| formula | space group | case | method | remark | result | lab value |
|---|---|---|---|---|---|---|
| (100)-oriented Cu₂TlSe₂ surface | I4/mmm, tetragonal | 3.8 Å thick film | r²SCAN | - | electronic DOS in a window of about ±0.2 eV centered on the Fermi energy 0.310 states/eV per atom | - |
| (112̄0)-oriented CoZnOS surface | P3m1, trigonal | 5.2 Å thick film | PBEsol | - | average nearest-neighbor distance 1.973 Å; film thickness (nucleus to nucleus) 4.131 Å; shortest interatomic contact 1.851 Å | - |
| (100)-oriented SrAgSF surface | P4/nmm, tetragonal | 8.1 Å thick film | r²SCAN | - | average nearest-neighbor distance 2.464 Å; film thickness (nucleus to nucleus) 6.272 Å; shortest interatomic contact 2.354 Å | - |
| orthorhombic CoTe₂ | - | Ni dopant on a Co site, dopant: Ni, 12.5% | LDA | doubtful | net μ_spin per cell 0.000 μ_B | - |
| LiAgCl2 | Pmn21 | neutral Cl interstitial, under +0.5% of biaxial strain in the (001) plane, 32-atom cell | PBE | - | net μ_spin per cell 1 μ_B; largest atomic spin magnetic moment 0.211 μ_B | - |
| NaLi₃TiSe₄ | P4̄3m, cubic | - | PBEsol | doubtful | electron effective mass m* 1.66 m0 | - |
| Bi₆Te₆Se₂S | - | free-standing 2D crystal | PBEsol | - | electron affinity (EA) 4.6 eV | - |
| AlSb | I4̄m2, tetragonal | - | PBE | - | V/N 30 Å3/atom | AlSb (F-43m): volume = 28.86 Å³/atom (diffraction) |